First-principles data

triclinic C₁₅H₁₄BrNO₂ (P-1) by HSE06 -> theoretical smallest direct gap 4.43 eV, theoretical Eg (with SOC) 4.10 eV
triclinic KH₂S₄ (P1) by r2SCAN+rVV10 -> theoretical E_gap 1.88 eV
monoclinic strontium aluminum silicide Sr₂Al₂Si (C2/m) by r2SCAN -> E_f -0.36 eV per atom
tetragonal Zn₂SiO₄ (I-42m) by r2SCAN -> single-crystal elastic constant C11 146 GPa, single-crystal elastic constant C12 92.4 GPa, single-crystal elastic constant C13 102 GPa, single-crystal elastic constant C33 135 GPa, single-crystal elastic constant C44 56.2 GPa, single-crystal elastic constant C66 47.6 GPa
Na2U3Po6 (C2/m) by r2SCAN+rVV10 -> N(EF) including spin-orbit coupling 0.40 per eV per atom
tetragonal scandium copper arsenide Sc₂Cu₄As₅ (I4/mmm) by r2SCAN -> E_f -0.55 eV per atom
cubic iron silicide Fe₃Si (Fm-3m) by r2SCAN -> V/N 11.1 Å³/atom [experiment: volume 11.34 Å³/atom (diffraction)]
delafossite YbTlSe₂ by r2SCAN+rVV10 -> theoretical Eg (with SOC) 0.00 eV
tetragonal Ru-Zn-Sn compound RuZnSn (I4/mmm) by r2SCAN -> density of states at the Fermi energy 0.56 per eV per atom
tetragonal Mo-Cr-Rh compound Mo₂CrRh₉ (P4/mmm) by r2SCAN -> E_f -0.20 eV per atom
tetragonal sodium europium molybdenum oxide NaEuMo₂O₈ (I-4) by r2SCAN -> magnetization M 0.50 Bohr magnetons per atom
Y2PtAl6Ge4 (R-3m) by r2SCAN -> bulk modulus 89 GPa